{"formula": "La2BiSbO6", "sg": "R3, rhombohedral", "case": "at the lattice parameters of Y2BiSbO6", "xc": "HSE06", "calculated band gap [eV]": 4.11}
{"formula": "PdSe2", "sg": "Pa-3", "xc": "rVV10", "calculated band gap [eV]": 0.00, "observed": "PdSe2 (layered pentagonal, Pbca): band gap = 0.5 eV (optical transmission and reflection)"}
{"formula": "C10H2Cl2O2S2", "sg": "P2_1/c, monoclinic", "case": "under an applied pressure of 8 GPa", "xc": "MVS", "calculated band gap [eV]": 0.33}
{"formula": "Cu2SiS2Te", "sg": "Imm2, orthorhombic", "xc": "HSE06", "calculated band gap [eV]": 1.61}
{"formula": "1T-NbTe2", "case": "-2.4% axial strain along [11-20] at fixed cross-section", "xc": "r²SCAN+D3(BJ)", "calculated band gap [eV]": 0.00, "observed": "unstrained NbTe2 (C2/m): band gap = 0 eV (a metal, no gap)"}
{"formula": "Ti4CoZn3", "sg": "P4/mmm", "xc": "PBEsol", "calculated band gap [eV]": 0.00}
{"formula": "C22F14", "sg": "P21/c", "xc": "HSE06+D3", "calculated band gap [eV]": 1.08, "observed": "C22F14 (P21/c): band gap = 2.5 eV (film, 10 nm)"}
{"formula": "Bi2GeO5", "sg": "Cmc2_1, orthorhombic", "case": "+2% equibiaxial strain in (100)", "xc": "r2SCAN", "calculated band gap [eV]": 2.79, "observed": "Bi2GeO5 (orthorhombic, Cmc21): optical gap = 3.35 eV (powder, nanostructure, from absorption edge near 370 nm, nanosheet microflowers, UV-vis diffuse reflectance)"}
{"formula": "Au2GeSe3", "sg": "Cmc21", "case": "-0.75% biaxial strain in the (100) plane", "xc": "HSE06+D3(BJ)", "calculated band gap [eV]": 1.53}
{"formula": "TlGaSeTe", "sg": "R3m, rhombohedral", "xc": "HSE06+D3(BJ)", "calculated band gap [eV]": 0.16}
{"formula": "FeCoB2", "sg": "Amm2, orthorhombic", "xc": "r²SCAN+rVV10", "remark": "doubtful", "calculated band gap [eV]": 0.00}
{"formula": "LuCu3P2", "sg": "P-3m1", "xc": "r²SCAN+rVV10+SOC", "calculated band gap [eV]": 0.00}
{"formula": "InSbSSe2", "sg": "P3m1, trigonal", "xc": "r²SCAN+rVV10", "calculated band gap [eV]": 0.60}
{"formula": "Sr2SnO4", "sg": "P2_1/c, monoclinic", "case": "uniaxially strained by +0.8% along [010]", "xc": "HSE06", "calculated band gap [eV]": 4.08, "observed": "unstrained Sr2SnO4 (Cmce): optical gap = 4.6 eV (roughly, at an unstated temperature, by optical absorption)"}
{"formula": "Hf2V", "sg": "C2/m, monoclinic", "xc": "PBEsol", "calculated band gap [eV]": 0.00}
{"formula": "ScZrCoSi2", "sg": "C2/m, monoclinic", "xc": "AM05", "calculated band gap [eV]": 0.00}
{"formula": "Ni3ZnAg2Cu9", "sg": "Cm, monoclinic", "xc": "HSE06", "calculated band gap [eV]": 0.00}
{"formula": "HfRhIn5", "sg": "P4/mmm, tetragonal", "xc": "PBEsol", "calculated band gap [eV]": 0.00}
{"formula": "Fe5In", "sg": "Cmmm, orthorhombic", "xc": "HSE06", "calculated band gap [eV]": 0.00}
{"formula": "MgCdPbHgSe4", "sg": "I-4, tetragonal", "case": "under an applied pressure of 6 GPa", "xc": "PBE0", "calculated band gap [eV]": 2.32}
{"formula": "Au6Si", "sg": "P4/mmm, tetragonal", "xc": "PBEsol", "calculated band gap [eV]": 0.00}
{"formula": "CaYAg2Ga4", "sg": "Amm2, orthorhombic", "case": "uniaxially strained by -3% along [100]", "xc": "LAK", "calculated band gap [eV]": 0.00}
{"formula": "ScTiHf2Pd12", "sg": "I4/mmm", "xc": "HSE06", "calculated band gap [eV]": 0.00}
{"formula": "Hg4Se3S", "sg": "P-1, triclinic", "xc": "rev-vdW-DF2", "calculated band gap [eV]": 0.76}
{"formula": "Ca2MgCo2", "sg": "Immm, orthorhombic", "xc": "LDA", "calculated band gap [eV]": 0.00}
{"formula": "RbRhS2", "sg": "R-3m, rhombohedral", "xc": "DSH", "calculated band gap [eV]": 2.58}
{"formula": "Pb3HgZnS5", "sg": "R3m, rhombohedral", "xc": "r2SCAN", "calculated band gap [eV]": 0.79}
{"formula": "Mg4Te2I3Br", "sg": "Cm, monoclinic", "xc": "evGW0@r²SCAN", "calculated band gap [eV]": 2.94}
{"formula": "MnAl2TiO6", "sg": "R3", "case": "-1% biaxial strain in the (0001) plane", "xc": "AM05", "remark": "not the ground state", "calculated band gap [eV]": 1.26}
{"formula": "MgHgSe2", "sg": "P1, triclinic", "xc": "HSE06", "calculated band gap [eV]": 1.49}
{"formula": "Fe7Ni", "sg": "Pmmm, orthorhombic", "xc": "LDA", "calculated band gap [eV]": 0.00}
{"formula": "HfTi2Cr2N5", "sg": "R3m, rhombohedral", "case": "+1.6% equibiaxial strain in (0001)", "xc": "HSE12", "calculated band gap [eV]": 0.00}